Calculated properties

In5As2Sb3 (Imm2), (001)-plane biaxial strain: -4.5%, cell clamped out of plane | HSE | calculated smallest direct gap 0.443 eV | energy relative to the unstrained cell 50.41 meV/atom | mean in-plane stress, positive in tension -6.154 GPa; vs experiment: unstrained InAs0.4Sb0.6 (alloy, F-43m): optical gap = 0.1 eV (298 K, approximate composition of gap minimum; may be raised by Moss-Burstein shift, optical absorption)
Zn3HgCd2Se6 (P3m1), cell parameters taken from Cd2HgZn3S6 | GGA-PBEsol | calculated smallest direct gap 0.552 eV
Sc2InGaN4 (Amm2) | PBE0 | calculated smallest direct gap 3.802 eV
kesterite ZnCu2GeS4 (I-4), under biaxial strain of +1.5% in the (110) plane | HSE | calculated smallest direct gap 1.933 eV | energy relative to the unstrained cell 3.807 meV/atom | mean in-plane stress, positive in tension 2.119 GPa; vs experiment: unstrained ZnCu2GeS4 (kesterite, I-4): band gap = 1.85 eV (direct)
CaS3 (Aea2), under biaxial strain of -0.75% in the (001) plane | GAM | calculated smallest direct gap 1.470 eV
CdCu2I4 (I-42m) | WC | calculated smallest direct gap 1.219 eV
BaSnF6 (Fm-3m), +1.6% biaxial strain in the (001) plane, other dimensions held | HSE | calculated smallest direct gap 8.009 eV | energy relative to the unstrained cell 4.019 meV/atom | mean in-plane stress, positive in tension 1.597 GPa
In5GaP5As (P3m1), -2% biaxial strain in the (11-20) plane | GGA-PBEsol (remark: doubtful: the gap is so narrow that the bands may be crossed or inverted) | calculated smallest direct gap 0.130 eV
Na2CsH3 (Immm) | DFT-LDA | calculated smallest direct gap 3.023 eV
2H-WSe2 | GW (G0W0 from r2SCAN) | calculated smallest direct gap 1.978 eV; vs experiment: smallest direct gap = 1.78 eV (2H, single crystal, 117 K, A exciton series limit, n = 2 to 5, thickness above 200 nm, exciton absorption series)
NiO2F2 (P-1) | HISS | calculated smallest direct gap 2.704 eV
GaAl3C2O2 (Fmm2), uniaxial strain ∥ [010]: -0.8% | HISS | calculated smallest direct gap 2.910 eV | energy relative to the unstrained cell 0.580 meV/atom | uniaxial stress, positive in tension -2.058 GPa
NaNO2 (Imm2), at p = 10 GPa | AM05 | calculated smallest direct gap 2.207 eV; vs experiment: NaNO2 (Imm2) at ambient pressure: optical gap = 3.22 eV (77 K, optical absorption onset)
Ga2SeS (P3m1), +0.5% uniaxial strain along [1-100] | DFT-LDA | calculated smallest direct gap 1.046 eV
ScAcK2Se4 (P2/m), cell parameters taken from K2AcYSe4 | HSE | calculated smallest direct gap 2.751 eV
K2NaLiSSe (Pmm2), +1% biaxial strain in the (100) plane, other dimensions held | v2-sregTM | calculated smallest direct gap 2.646 eV
BaSO4 (I4_1/amd) | mBJ | calculated smallest direct gap 7.951 eV
Ga3In2P4Sb (R3m), under biaxial strain of -1.6% in the (0001) plane | PBE0 | calculated smallest direct gap 1.017 eV | energy relative to the unstrained cell 6.313 meV/atom | mean in-plane stress, positive in tension -2.671 GPa
Zn3PbS4 (P-43m) | HSE | calculated smallest direct gap 2.587 eV | hole mass (harmonic mean over directions) 0.828 m_e
InCd2PN4 (Pmn2_1), cell parameters taken from Mg2InPN4 | r²SCAN | calculated smallest direct gap 1.161 eV
Ru4GeSi3 (R3), at p = 2 GPa | r²SCAN | calculated smallest direct gap 0.372 eV
15R-SiC, at p = 20 GPa | r²SCAN | calculated smallest direct gap 3.716 eV; vs experiment: SiC (cubic, F-43m) at ambient pressure: smallest direct gap = 6.0 eV (300 K)
Cd5STe4 (I-4) | AM05 | calculated smallest direct gap 0.814 eV
InGaN2 (P3m1), -2% uniaxial strain along [0001] | WC | calculated smallest direct gap 0.420 eV; vs experiment: In0.5Ga0.5N (alloy, wurtzite, P63mc): band gap = 1.75 eV (film, 295 K, optical absorption)